DFT results

formula, symmetry, case, method, calculated smallest direct gap [eV], experiment
BaPbZr2O6 (barium lead zirconium oxide), P4/mmm, pressurized to 9 GPa, LDA, 3.618, -
AlBN2, R32, -, rev-vdW-DF2, 1.715, -
Mg3SSe2, P-6m2, -, HSE06@PBE, 2.751, -
PtS2 (platinum sulfide), Fd-3m, constrained to the SnS2 lattice, HSE06@PBE, 1.870, -
Ga3AlN4 (gallium aluminum nitride), P3m1, -, LDA, 2.362, "Ga3AlN4 (alloy, P63mc): band gap = 3.95 eV (film, 106 nm, 300 K, spectroscopic ellipsometry)"
Zn4S3Te, P3m1, -, GGA-PBEsol, 0.222, -
In3AlGa2N6 (indium aluminum gallium nitride), P31m, -, PBE0, 2.542, -
YScAlN3 (yttrium scandium aluminum nitride), P3m1, uniaxial strain ε = +1.6% along [1-100], r2SCANh, 2.623, -
CsBiSeTe, Pmm2, -, PBE0, 1.792, -
InAl3P2As2, Pm, (001) in-plane biaxial strain of +2.4%, GW (G0W0@PBE), 1.823, -
CaGeCl4, P4/nmm, -, HSE06@PBE, 4.369, -
AlB5N6, P3m1, -2% uniaxial strain along [1-100], PBE+D3, 4.333, -